Ti₂Cu₃Ag₃ (space group Pmm2), -1.2% equibiaxial strain in (001) by EAM (force field) => mean atomic volume 15.6 A^3/atom
RbFeO₆I (space group P312), at 5 GPa by hybrid DFT (HSE06) => largest local spin magnetic moment μ_spin 1.933 μ_B
NbRuMo₆ (space group P4/mmm) by DFT (PBEsol) (remark: doubtful: two programs disagree under PBEsol) => extinction coefficient k at 589 nm 4.673, extinction coefficient k at 193 nm 3.177
AuTePSe (space group R3m) by DFT (r2SCAN) => mean atomic volume 26.8 A^3/atom
CCl4 (space group I-42m) by GW (G0W0 from HSE06) => theoretical bandgap 8.72 eV
Ti₃Co₅Al₄ (space group Pmm2) by DFT (r2SCAN) (remark: doubtful: it includes the strain energy of another functional's geometry) => formation energy -0.38 eV atom⁻¹
Rb₂SnPbAsBi (space group Cm) by hybrid DFT (HSE06) => density 5.634 g cm⁻³, mean nearest-neighbour (NN) spacing 3.121 Å, lattice parameter along the a axis 15.38 Å, b 8.864 Å, c lattice constant 13.51 Å, lattice parameter β (conventional cell) 90.01 °
Ti₆O (space group P3̄1c), +2% equibiaxial strain in (0001) by DFT (r2SCAN) => mean atomic volume 15.7 A^3/atom [expt.: unstrained Ti6O (P-31c): volume 15.49 Å³/atom (diffraction)]
FePt₃ (space group I4/mmm) by DFT (PBEsol) (remark: not the ground state) => net spin moment 0.00 Bohr magnetons per atom [expt.: FePt3 (disordered fcc, Fm-3m): saturation moment per atom 1 μB (disordered by cold working, low temperature)]
VHf₂TaSi₄ (space group Pmmm), at 6 GPa by DFT (PBEsol) => average DOS within approximately ±0.2 eV of the Fermi level 0.487 states/eV per atom
Ga2Sb2Se3Te3 (space group P2/m) by r2SCAN+D3(BJ) => mean atomic volume 27.2 A^3/atom
Mg₂SiGeO₆ (space group P1), +0.75% strain applied along the [001] axis by HSE06@PBE => theoretical bandgap 2.55 eV
Nb2NiAl3 (space group R-3m) by MACE-MPA-0 (machine-learned potential) => B0 162 GPa
ScGaBr₆ (space group Fm3̄m) by LAK (remark: doubtful) => orientationally averaged effective hole mass (harmonic average) 1.108 m_e
Cu2HgSiS4 (space group I-42m) by DFT (PBEsol) => frequency of the lowest Γ-point optical mode (negative values denote imaginary frequencies) 44.25 cm^-1
zirconium trisulphide (ZrS₃) (space group Cmcm) by r2SCAN+D3(BJ) => mean atomic volume 21.2 A^3/atom